With TPSS, we obtain for MnP-type PdSn a volume per atom of 19 Å3/atom. Experiment gives PdSn (Pnma) a volume of 18.74 Å³/atom (diffraction).
Calculations on monoclinic Re2Te8TiW in Pm (under an applied pressure of 1.5 GPa) with PBE+D3(BJ) yield a lattice parameter a of 6.294 angstrom, a lattice constant b of 3.433 angstrom, a lattice constant c of 13.08 angstrom, a volumetric mass density of 9.583 g cm⁻³, a mean distance to the closest neighbouring atom of 2.706 angstrom and a smallest first-neighbour distance of tungsten of 2.686 angstrom.